First-principles data

When Cr2HfCN2 [I4/mmm] is calculated with MACE-MPA-0 (machine-learned potential) (remark: not the ground state), the cell volume per atom is 10.1 Å^3/atom.
When a two-dimensional structure of In2 S1 Se1 is calculated with GGA-PBEsol (remark: doubtful), the conduction band minimum below the vacuum level is 4.52 eV.
We ran GGA-PBEsol on C2 Pb1 Si2 Sn1 [P3m1] and found that its cell volume per atom is 17.3 Å^3/atom.
When Ge3 Si5 Sn4 [Cm] ((010) plane strained biaxially by +2%) is calculated with AM05, the cell volume per atom is 28.4 Å^3/atom.
Experimentally, unstrained SrMnBi2 (I4/mmm) has a volume of 30.32 Å³/atom (diffraction). We ran GGA-PBEsol on SrMnBi2 [I-4m2] (+2.25% uniaxial strain along [110]) and found that its cell volume per atom is 28.6 Å^3/atom.
When C2 Nb2 Ta1 W1 [P3m1] (-3% equibiaxial strain in (0001), other strain components zero) is calculated with vdW-DF, the computed E_gap is 0.00 eV.
In the lab, LiNbO3 (R3c) shows a static permittivity of 28 (single crystal, along polar axis). We ran GGA-PBEsol on ferroelectric LiNbO3 [R3c] (started as R3c) and found that its static dielectric constant ε_0 is 38.3.
We ran r²SCAN on Ag3In3Sn2 [Pmm2] (at 1 GPa) and found that its N(E) within ~0.2 eV of E_F is 0.342 states/eV per atom.
We ran PET-OMat-S (machine-learned potential) on Al1 B1 N3 Sc1 [P3m1] and found that its cell volume per atom is 10.4 Å^3/atom.
When Nb2 Ru3 Ta1 [P4/mmm] (-3.6% equibiaxial strain in (100), other strain components zero) is calculated with GGA-PBE, the N(E) within ~0.2 eV of E_F is 1.002 states/eV per atom, the E_strained − E_unstrained is 75.44 meV atom⁻¹ and the average of the two in-plane principal stresses (tension taken as positive) is -22.16 GPa.
We ran PET-OMat-S (machine-learned potential) on Ba2SbVO6 [P4/mmm] and found that its second-order elastic constant C44 is 89.69 GPa.
We ran MACE-MPA-0 (machine-learned potential) on Br2 Ca1 I1 Rb1 [Pmma] and found that its lowest Γ-point phonon frequency excluding acoustic modes (imaginary reported as negative) is -30.30 cm^-1.
When C6 Si5 Sn1 [P3m1] (external pressure of 4.5 GPa) is calculated with GGA-PBEsol, the volume change is -2.115 %.
When BaTiO3 (P4mm) is measured, the electron mass is 6.5 m_e (n-type). When tetragonal perovskite BaTiO₃ (uniaxially strained by +0.5% along [001]) is calculated with TPSS, the electron effective mass m* is 0.66 m_0.
When ZrNi4As2 [P42/mnm] is calculated with GGA-PBE, the cell volume per atom is 13.4 Å^3/atom.
When Al3 Ga5 Se8 [P3m1] (+1.12% [1-100]/[0001] shear strain) is calculated with PBE+D3(BJ), the E_strained − E_unstrained is 0.089 meV atom⁻¹ and the τ_shear is 0.106 GPa.
When Ba2BiTaO6 [P4/mmm] (at 4 GPa) is calculated with DFT-LDA, the volume change is -2.736 %.
We ran PET-OMAD-S (machine-learned potential) on Ga1 N2 Sc1 [P4/mmm] and found that its Voigt–Reuss–Hill shear modulus is 151.1 GPa, its E_Hill is 368.4 GPa, its second-order elastic constant C11 is 462.0 GPa, its second-order elastic constant C12 is 57.29 GPa, its second-order elastic constant C13 is 140.9 GPa and its second-order elastic constant C33 is 363.8 GPa.
When Bi2 Mg3 [Pn-3m] is calculated with MACE-MPA-0 (machine-learned potential), the cell volume per atom is 32.7 Å^3/atom.
When Ag4 Ga1 La2 Sn1 [R-3m] is calculated with PET-MAD-S 1.6 (machine-learned potential) (remark: without LO-TO splitting), the highest optical phonon frequency at Γ is 137 cm^-1.
We ran rVV10 on WMo3O12 [Pm] (+1% biaxial strain in the (001) plane) and found that its electron effective mass m* is 1.10 m_0.
We ran MACE-MPA-0 (machine-learned potential) on Al1 Ga1 P2 [P3m1] (uniaxially strained by +3% along [0001]) and found that its E_strained − E_unstrained is 9.512 meV atom⁻¹ and its tension-positive uniaxial stress is 4.792 GPa.
Measurements on unstrained MoN (hexagonal) find a density of 9.2 g/cm³ (298 K). Measurements on unstrained MoN (hexagonal, P63mc) find a = 5.725, c = 5.608 Å (superstructure cell with doubled axes). We ran GGA-PBE on delta-MoN [P6₃mc] (uniaxially strained by -1% along [0001]) and found that its a-axis lattice constant is 5.764 Å, its cell length c is 5.616 Å, its calculated density is 9.042 g/cm^3, its average nearest-neighbour interatomic distance is 2.146 Å, its shortest center-to-vertex distance in the Mo coordination polyhedron is 2.133 Å and its distance from molybdenum to the furthest atom in its first coordination sphere is 2.219 Å.
We ran PBE+D4 on Al4 S1 Se2 Te1 [P3m1] (+1.5% [1-100]/[0001] shear strain) and found that its E_strained − E_unstrained is 0.170 meV atom⁻¹ and its τ_shear is 0.154 GPa.
In the lab, Ag (Fm-3m) shows a volume of 16.87 Å³/atom (diffraction). We ran r2SCAN+D3(BJ) on fcc Ag and found that its cell volume per atom is 16.9 Å^3/atom.
When a sheet of SrZrTe6 (+1.2% biaxial strain in its plane) is calculated with MACE-MPA-0 (machine-learned potential), the E_strained − E_unstrained is 2.975 meV atom⁻¹ and the average in-plane stress (tensile positive) is 1.633 N/m.
When Al1 La1 O6 Pb1 Zr1 [F-43m] (constrained to the LaPbAlTiO₆ lattice) is calculated with HSE03, the computed E_gap is 4.40 eV.
We ran GGA-PBEsol on InGaAlP3 [Imm2] and found that its formation energy is -0.38 eV per atom.
We ran DFT-LDA on ZrS [P4/nmm] and found that its N(E) within ~0.2 eV of E_F is 0.651 states/eV per atom.
We ran RPBE on Co2 S6 Ta9 [P-62m] ((0001) plane strained biaxially by -0.75%) and found that its N(E) within ~0.4 eV of E_F is 0.521 states/eV per atom.
We ran r²SCAN on Pd5 Pt3 Si4 [P3m1] and found that its computed E_gap is 0.00 eV.
When TaNb5N6 [Imm2] is calculated with r²SCAN, the cell volume per atom is 10.9 Å^3/atom.